Computed values

When a substitutional Cl impurity at the O site in hexagonal BaAl₂O₄ (P6₃, #173) (site 6c at 0.18 0.68 0.74) is calculated with DD-RSH-CAM, the (1+/1−) defect level above the top of the valence band is 6.34 eV and the (1+/1−) defect level below the bottom of the conduction band is 1.70 eV.
When interstitial Li in B-type Dy₂O₃ (in the growth that favours it most) is calculated with r²SCAN with HSE06 band edges (remark: further charges may be stable), the defect formation energy with E_F halfway between the VBM and CBM is -0.49 eV.
We ran r²SCAN+rVV10 on monoclinic platinum vanadium sulfide PtV₂S₆ (C2/m, #12) and found that its density of states at the Fermi energy including spin-orbit interaction is 0.18 per eV per atom and its spin-orbit-corrected cohesive energy E_coh is 4.51 eV/atom.
We ran DFT (r2SCAN) on a (10-11) slab of rhombohedral zinc iridium fluoride ZnIrF₆ (R-3, #148) (half a plane of Zn termination above F) and found that its local moment on the iridium atoms nearest the surface is 0.45 Bohr magnetons.
When a native Be interstitial in monoclinic Na₂BeB₂O₅ (C2/c, #15) is calculated with r²SCAN with HSE06 band edges, the (2+/0) defect level above the top of the valence band is 4.52 eV, the (2+/0) defect level below the bottom of the conduction band is 2.24 eV, the (0/1−) defect level above the top of the valence band is 6.53 eV and the (0/1−) defect level below the bottom of the conduction band is 0.23 eV.
We ran hybrid DFT (HSE06) on a substitutional Ga impurity at the Zr site neighboring a substitutional N impurity at the O site in monoclinic ZrO₂ (P2₁/c, #14) and found that its (4+/3+) defect level above the top of the valence band is 0.88 eV, its (4+/3+) defect level below the bottom of the conduction band is 4.33 eV, its (3+/2+) defect level above the top of the valence band is 1.50 eV, its (3+/2+) defect level below the bottom of the conduction band is 3.71 eV, its (2+/2−) defect level above the top of the valence band is 2.40 eV and its (2+/2−) defect level below the bottom of the conduction band is 2.81 eV.
When a (10-10) slab of hexagonal TiBi intermetallic (P6₃/mmc, #194) (Bi termination above 2 Ti) is calculated with DFT (r2SCAN), the local moment on the titanium atoms nearest the surface is 0.49 Bohr magnetons.
When the (110) surface of Ni2Co3O8 (C2/m) (ending in O over O and Ni) is calculated with DFT (r2SCAN), the local moment on the oxygen atoms nearest the surface is 0.40 Bohr magnetons, the local moment on the nickel atoms nearest the surface is 1.42 Bohr magnetons and the local moment on the cobalt atoms nearest the surface is 0.54 Bohr magnetons.
We ran DFT (r2SCAN) on PbTaS2 (P63/mmc) and found that its calculated E_gap is 0.00 eV. In experiments on PbTaS2 (P63/mmc), the band gap is 0 eV (a metal, no gap).
When a (110) slab of orthorhombic yttrium rhodium silicide YRh₃Si₂ (Imma, #74) (half a plane of Si termination above Rh) is calculated with DFT (r2SCAN), the workfunction is 4.70 eV.
When a native O interstitial in monoclinic rubidium tungsten oxide Rb₂WO₄ (C2/m, #12) is calculated with r²SCAN with HSE06 band edges, the unpaired electron count at charge +1 is 1, the unpaired electron count at charge 0 is 0.00, the unpaired electron count at charge -1 is 1 and the unpaired electron count at charge -2 is 0.00.
We ran DFT (r2SCAN) on a neutral Cu vacancy defect in tetragonal Cu₂FeGeSe₄ (I-42m, #121) (Cu-rich) and found that its unrelaxed defect formation energy is 0.54 eV.
When a (10-10) slab of trigonal Fe₅Co intermetallic (P-3m1, #164) (2 Fe termination above FeCo) is calculated with DFT (r2SCAN), the half the trace of the surface stress tensor (tensile positive) is 2.3 N/m.
We ran r²SCAN+rVV10 with HSE06 band edges on a substitutional Ru impurity at the Mo site in 2H-MoS₂ (P6₃/mmc, #194) (in the growth that favours it most) and found that its defect formation energy with E_F halfway between the VBM and CBM is 2.29 eV.
We ran r²SCAN with HSE06 band edges on a Zr vacancy defect in triclinic Zr₂ON₂ (P1, #1) (site 1a at 0.79 0.32 0.04, in the growth that favours it most) (remark: further charges may be stable) and found that its defect formation energy at the valence band maximum (q = +4) is 2.78 eV, its defect formation energy at the valence band maximum (q = +3) is 3.79 eV, its defect formation energy at the valence band maximum (q = +2) is 4.82 eV, its defect formation energy at the valence band maximum (q = +1) is 6.13 eV, its defect formation energy at the valence band maximum (q = 0) is 7.59 eV and its defect formation energy at the valence band maximum (q = -1) is 9.26 eV.
When La on Sr's site in SrAgAsO4 (Cmcm) is calculated with DD-RSH-CAM, the (1+/0) defect level above the top of the valence band is 5.01 eV and the (1+/0) defect level below the bottom of the conduction band is 0.06 eV.